DFT results

TiMo3Se3Te5 (P3m1) (+3% biaxial strain in the (0001) plane, other dimensions held) was studied in rev-vdW-DF2, where its mean nearest-neighbor separation equals 2.671 Å, its shortest bond length from Mo to its first coordination sphere equals 2.594 Å and its maximum distance from Mo to its first-shell neighbors equals 2.760 Å.

Within r²SCAN, Pd is found to have a volume per atom of 15.0 A^3/atom. Experimentally, Pd (Fm-3m) has a volume of 14.75 Å³/atom (diffraction).

orthorhombic GeSi₃C₃Sn (Pmm2, no. 25) (+3% uniaxial deformation along [100]) was studied in GFN1-xTB (tight binding), where its volume per atom equals 13.9 A^3/atom.

orthorhombic ordered Mo₀.₇₅W₀.₂₅S₂ (Imm2, no. 44) (biaxial ε_∥ = +2%, (010) plane) was studied in HSE03, where its calculated band gap equals 0.85 eV.

Within r²SCAN, orthorhombic Li₅PS₄Cl₂ (Amm2, no. 38) is found to have an effective mass of electrons of 1.17 m₀.

rhombohedral AlSc₃O₆ (R3, no. 146) was studied in revTPSS (remark: doubtful: it includes the strain energy of another functional's geometry), where its ΔH_f equals -3.39 eV per atom.

tetragonal Ni₃Co₃Fe₂ (P4mm, no. 99) was studied in EAM (force field), where its incompressibility equals 160 GPa.

monoclinic MoWS₂Se₂ (Pm, no. 6) (biaxial ε_∥ = -1.5%, (001) plane) was studied in GLLB-SC (remark: doubtful), where its effective mass of electrons equals 0.52 m₀.

Within r²SCAN, HT-clinoenstatite MgSiO₃ (biaxial ε_∥ = +1%, (010) plane) (remark: doubtful) is found to have a harmonic mean of the directional hole effective masses of 2.829 m₀.

1T-PtSe₂ (P3̄m1, no. 164) (biaxial ε_∥ = -1%, (0001) plane) was studied in PBE+D3(BJ), where its DOS within ~0.2 eV of E_F equals 0.244 states/eV per atom, its energy relative to the unstrained structure equals 2.397 meV per atom and its average in-plane stress (tensile positive) equals -1.949 GPa.

orthorhombic SnCu₆Sb (Pmm2, no. 25) (-1.5% uniaxial deformation along [001]) was studied in GGA-PBE (remark: doubtful), where its energy relative to the unstrained structure equals 0.834 meV per atom.

L12 Cu₃Pd (Pm3̄m, no. 221) (Pm-3m starting model) was studied in LDA, where its DOS within ~0.2 eV of E_F equals 0.343 states/eV per atom.

Within TPSS, hexagonal Sn₂CuAu (P6̄m2, no. 187) is found to have a calculated band gap of 0.00 eV.

IrAl3 (Pmm2) was studied in MACE-MPA-0 (machine-learned potential), where its ΔH_f equals -0.47 eV per atom.

Within GGA-PBEsol, rutile-type WO₂ (at 2.5 GPa) is found to have a DOS within ~0.2 eV of E_F of 0.250 states/eV per atom.

Within GGA-PBEsol, orthorhombic ordered Si₀.₅Ge₀.₅O₂ (Pnc2, no. 30) is found to have a ΔH_f of -2.21 eV per atom.

GeSi2O6 (C2) (-1% biaxial strain in the (001) plane) was studied in GGA-PBE (remark: doubtful), where its harmonic mean of the directional hole effective masses equals 3.617 m₀.

monoclinic ordered W₀.₂₅Mo₀.₇₅O₃ (Pm, no. 6) was studied in LDA, where its calculated band gap equals 1.30 eV.

Within r²SCAN, tetragonal Sn₂NiSr₂O₇ (P4̄2₁m, no. 113) is found to have a highest spin magnetic moment among all atomic sites of 1.640 μ_B.

Ag2HN (R3m) was studied in r²SCAN, where its DOS within ~0.2 eV of E_F equals 0.154 states/eV per atom and its ⟨v_F⟩ equals 2.189 10⁵ m/s.

B11 CuTi (at 6 GPa) was studied in GGA-PBEsol, where its lattice parameter a equals 3.037 Å, its c lattice constant equals 5.774 Å, its volumetric mass density equals 6.949 g/cm³, its mean nearest-neighbor separation equals 2.534 Å, its shortest bond length from Ti to its first coordination sphere equals 2.573 Å and its maximum distance from Ti to its first-shell neighbors equals 3.087 Å. Experimentally, CuTi (B11, P4/nmm) at ambient pressure has a = 3.12, c = 5.92 Å. Experimentally, CuTi (amorphous) at ambient pressure has a density of 6.25 g/cm³.

trigonal ZnCd₂MgO₄ (P3m1, no. 156) was studied in HSE06@PBE, where its calculated band gap equals 1.48 eV.

cubic TaSi₃Ge₄ (P4̄3m, no. 215) was studied in GFN1-xTB (tight binding), where its incompressibility equals 78 GPa.

Within GGA-PBEsol, monoclinic AlGaIn₂O₆ (Cm, no. 8) (remark: doubtful) is found to have a harmonic mean of the directional hole effective masses of 0.776 m₀.

Within r2SCAN+rVV10, tetragonal OsZrBa₃O₇ (I4mm, no. 107) is found to have a net magnetic moment μ of 0.16 μ_B/atom.

tetragonal VRu₂HfO₈ (P4̄m2, no. 115) was studied in optB88-vdW, where its DOS within ~0.4 eV of E_F equals 0.689 states/eV per atom.

Within rev-vdW-DF2, tetragonal LiPO₂ (P4mm, no. 99) is found to have a volumetric mass density of 2.620 g/cm³, a mean nearest-neighbor separation of 1.841 Å, a lattice parameter a of 3.385 Å, a c lattice constant of 3.868 Å and a mean P-site bond distance (CN = 4) of 1.820 Å.

karrooite (Ti₂MgO₅) (Cmcm, no. 63) ((100) plane strained biaxially by +2%, remaining dimensions unchanged) was studied in SCAN (remark: doubtful), where its effective mass of electrons equals 2.01 m₀.

Within GGA-PBEsol, rhombohedral ordered Ga₀.₅Al₁.₅O₃ (R3̄, no. 148) (+1% uniaxial deformation along [112̄0]) is found to have an effective mass of electrons of 0.35 m₀.

trigonal ordered Ge₀.₂₅Si₀.₇₅ (P3m1, no. 156) was studied in GGA-PBE, where its volume per atom equals 21.1 A^3/atom.

Within PET-OMat-S+D3(BJ) (machine-learned potential), C40 CrSi₂ (uniaxial [0001] strain of +2.4%, laterally clamped) is found to have a minimum optical phonon frequency ω_min at the Γ point (imaginary modes negative) of 211.8 cm-1.

cubic Ag₃CuCl₄ (P4̄3m, no. 215) was studied in GFN1-xTB (tight binding), where its volume per atom equals 25.6 A^3/atom.